First-principles data

| Compound | Symmetry | System | Theory | Formation energy [eV/atom] | observed |
|---|---|---|---|---|---|
| tetragonal Mg₄PdAg₂Bi | P4/mmm | - | DFT (r2SCAN) | -0.30 | - |
| rhombohedral Cs₄Ti₄Ge₃O₁₆ | R3m | - | r²SCAN+rVV10 | -2.63 | - |
| monoclinic Li₂Hg₂GeSe₅ | C2 | - | DFT (r2SCAN) | -0.65 | - |
| tetragonal BeH₂ | I4̄2d | - | DFT (r2SCAN) | -0.09 | BeH2 (phase not stated): formation enthalpy -19 kJ/mol, or -0.0656 eV/atom (298 K) |
| orthorhombic MoTe₂ | Pmn2₁ | - | r²SCAN+rVV10 | -0.29 | MoTe2 (P21/m): formation enthalpy -84 kJ/mol, or -0.2902 eV/atom (powder, 298.15 K, quoted from O'Hare and Hope) |
| tetragonal CdCrO₄ | I4₁/amd | - | DFT (r2SCAN) | -1.67 | - |
| tetragonal Ca₅Sn₃ | I4/mcm | - | DFT (r2SCAN) | -0.76 | - |
| BaAu4Sb2 | R-3m | - | DFT (r2SCAN) | -0.39 | - |
| V2HO | R-3m | no spin | DFT (r2SCAN) | -1.16 | - |
| monoclinic ordered Mg₀.₅Cd₀.₅SiAs₂ | Pc | - | r²SCAN+rVV10 | -0.30 | - |
| orthorhombic TiGe | Pnma | nonmagnetic calculation | r²SCAN+rVV10 | -0.66 | - |
| cubic Sr₃InN | Pm3̄m | - | DFT (r2SCAN) | -0.59 | - |
| monoclinic SrZnSi₂O₆ | C2/c | - | DFT (r2SCAN) | -2.86 | - |
| CaZnSi2 | Cmcm | - | vdW-DF-cx | -0.36 | - |
| orthorhombic LiMgVO₄ | Imma | nonmagnetic calculation | DFT (r2SCAN) | -2.73 | - |
| rhombohedral BiInSe | R3̄m | - | r²SCAN+rVV10 | -0.39 | - |